Simulation summary

Within DFT (PBEsol), ordered Ga0.75Al0.25P [P3m1] (keeping the Ga3AlAs4 lattice) is found to have a hole effective mass (harmonic mean over directions) of 0.206 m₀. TiP-type MoC was studied in DFT (r2SCAN), where its ΔEf equals -0.1 eV/atom. Experiment gives MoC (phase not stated) a formation enthalpy of -8.368 kJ/mol, or -0.04336 eV/atom (298 K). Within DFT-LDA, ordered Mg0.6Zn0.4O [R-3m] (uniaxially strained by -1.5% along [0001]) is found to have a calculated energy gap of 2.1 eV. Within DFT (PBEsol), ordered AlAs0.5Sb0.5 [P3m1] ((0001) biaxial strain, ε = -2%) is found to have a cell length a of 4.093 Å, a lattice parameter c of 6.958 Å, a density of 4.123 g/cm3, a mean nearest-neighbour distance of 2.502 Å, a smallest first-neighbour distance of antimony of 2.588 Å and a longest Sb bond length in the first coordination shell of 2.661 Å. MgZnO2 [R-3m] (+2% biaxial strain in the (0001) plane) was studied in HSE06@PBE, where its calculated energy gap equals 4.0 eV. When MgZnO2 (alloy, P63mc) is measured, the band gap is 4.5 eV (film). CsYCdSe3 [Cmcm] was studied in AM05, where its calculated minimum direct energy gap equals 2.243 eV. As measured, it has an optical gap of 2.54 eV (for light along the 11.1 Å axis, at an unstated temperature, by optical absorption, on a single crystal). Be5ZnO6 [Cm] was studied in HSE06@PBE, where its calculated energy gap equals 6.0 eV. Within DFT (PBE), LaNi3Pb2 [P6/mmm] (at 3 GPa) is found to have a cell length a of 5.774 Å, a lattice parameter c of 4.084 Å, a density of 10.27 g/cm3, a mean nearest-neighbour distance of 2.752 Å, a smallest first-neighbour distance of lead of 2.636 Å and a longest Pb bond length in the first coordination shell of 2.636 Å. Within DFT (PBEsol), Ta3Nb3CN5 [P4mm] is found to have a cell length a of 3.074 Å, a lattice parameter c of 13.43 Å, a density of 11.82 g/cm3 and a mean nearest-neighbour distance of 2.185 Å. rock-salt RbI [Fm-3m] was studied in GW (G₀W₀@PBE), where its calculated minimum direct energy gap equals 5.977 eV. When it is measured, the band gap is 6.1 eV (rocksalt). CsSrF3 [Pm-3m] was studied in DFT-LDA, where its electron effective mass m* equals 0.45 m₀. Within DFT (PBEsol), B6P [R-3m] ((10-10) biaxial strain, ε = -1%) is found to have a lattice parameter c of 11.68 Å, a density of 2.666 g/cm3, a mean nearest-neighbour distance of 1.751 Å, a smallest first-neighbour distance of phosphorus of 1.897 Å, a longest P bond length in the first coordination shell of 1.909 Å and a perpendicular strain ε⊥ along the (10-10) normal of 0.373 %. Experimentally, unstrained B6P (R-3m) has a density of 2.6 g/cm³ (crystal or theoretical maximum density). Experimentally, unstrained B6P (rhombohedral, R-3m) has a = 5.984, c = 11.85 Å. Within DFT (r2SCAN), ordered AlP0.5As0.5 [R-3m] ((0001) biaxial strain, ε = +1%) is found to have a density of electronic states g(E) within roughly 0.2 eV on either side of the Fermi level of 0.315 states/eV per atom and a mean Fermi velocity ⟨vF⟩ of 6.678 10⁵ m/s. Within DFT (r2SCAN), Zn3SSeTe [P3m1] is found to have a frequency of the lowest Γ-point optical mode (negative values denote imaginary frequencies) of 31.63 cm^-1. Ti3W3Al2C4 [P3m1] (keeping the Zr3W3Al2C4 lattice) was studied in DFT-LDA, where its density of electronic states g(E) within roughly 0.4 eV on either side of the Fermi level equals 0.463 states/eV per atom. Ge2SiC [P3m1] was studied in GFN1-xTB (tight binding), where its density of electronic states g(E) within roughly 0.2 eV on either side of the Fermi level equals 0.534 states/eV per atom. Pb2ZrSnO6 [P4mm] ((110) biaxial strain, ε = +0.5%) was studied in DFT (PBEsol), where its hole effective mass (harmonic mean over directions) equals 0.996 m₀, its ΔE vs. the undeformed cell equals 0.431 meV per atom and its average in-plane stress (tensile positive) equals 1.250 GPa. NbAs2 [Pa-3] was studied in DFT (r2SCAN) (remark: doubtful: it includes the strain energy of another functional's geometry), where its ΔE relative to C2/m equals 694.8 meV per atom. HfNi2 [I4/mmm] was studied in DFT (PBEsol), where its atomic volume equals 14 Å³/atom. In the lab, HfNi2 (Fd-3m) shows a volume of 13.72 Å³/atom (diffraction). Within DFT-LDA, Al2Ga2AsPSb2 [Pm] (remark: doubtful: it includes the strain energy of another functional's geometry) is found to have a ΔEf of -0.2 eV/atom. Within optB88-vdW, Bi4AsTe4Cl [C2/m] is found to have a calculated energy gap of 0.0 eV. Within MACE-MPA-0 (machine-learned potential), AgCrWS4 [P2/m] (remark: without LO-TO splitting) is found to have an ω_max(Γ) of 356 cm^-1. TiReS2Se2 [P-6m2] ((0001) biaxial strain, ε = -1.5%) was studied in LAK (remark: doubtful), where its magnetization M equals 0.2 μ_B/atom. ordered GaSb0.5As0.5 [P-4m2] ((100) biaxial strain, ε = -3%) was studied in DFT-LDA, where its lattice parameter c equals 16.93 Å, its density equals 5.833 g/cm3, its mean nearest-neighbour distance equals 2.477 Å, its smallest first-neighbour distance of arsenic equals 2.422 Å, its longest As bond length in the first coordination shell equals 2.462 Å and its perpendicular strain ε⊥ along the (100) normal equals 2.162 %. InAs [P6_3/mmc] was studied in PET-OMat-S (machine-learned potential), where its ΔEf equals 0.0 eV/atom. When InAs (F-43m) is measured, the formation enthalpy is -58.6 kJ/mol, or -0.304 eV/atom (298 K). Within r2SCAN+D3(BJ), RbAgO [I4/mmm] (starting from the I4/mmm structure) is found to have a calculated minimum direct energy gap of 1.867 eV. Within mBJ, ScPb2TaO6 [Pmm2] (uniaxially strained by -1% along [100]) (remark: doubtful) is found to have a hole effective mass (harmonic mean over directions) of 0.648 m₀. Within r2SCAN+rVV10, Mn2P2S3Se3 [R3] is found to have a largest atomic spin magnetic moment of 4.349 Bohr magnetons. Measurements on MnPS1.5Se1.5 (alloy, layered rhombohedral, MnPSe3 type, R-3) find an ordered moment of 4.37 μB (for Mn, 15 K, neutron magnetic PDF). AuBr [P4_2/ncm] (uniaxially strained by -4.5% along [100]) was studied in PBE+D4 (remark: without LO-TO splitting), where its ω_max(Γ) equals 239 cm^-1. Within MACE-MPA-0+D3(BJ) (machine-learned potential), BaSrCu4O4 [I-4m2] is found to have an atomic volume of 15 Å³/atom. Within WC, NiO [R-3m] is found to have an elastic stiffness constant C44 of 98.34 GPa, a largest atomic spin magnetic moment of 1.325 Bohr magnetons, a Poisson's ratio (Voigt–Reuss–Hill average) of 0.348, a polycrystalline P-wave velocity of 6.689 km s⁻¹, a polycrystalline transverse sound velocity of 3.233 km s⁻¹ and a ΘD (elastic) of 524.0 K. Experimentally, it has an ordered moment of 2 μB (rhombohedral, for Ni, neutron diffraction), a Poisson's ratio of 0.278 (trigonal, single crystal, 296 K, Hill average from single-crystal constants, ultrasonic pulse), a longitudinal speed of sound of 6.58 km/s (trigonal, single crystal, 296 K, Hill average from single-crystal constants, ultrasonic pulse), a transverse speed of sound of 3.614 km/s (trigonal, single crystal, 300 K, Hill average from single-crystal constants, ultrasonic pulse) and a Debye temperature of 571.8 K (trigonal, single crystal, 300 K, from elastic constants, ultrasonic pulse). Cd2HgS2Se [P3m1] ((0001) biaxial strain, ε = -0.8%) was studied in DFT (r2SCAN), where its ΔE vs. the undeformed cell equals 1.125 meV per atom and its average in-plane stress (tensile positive) equals -0.726 GPa.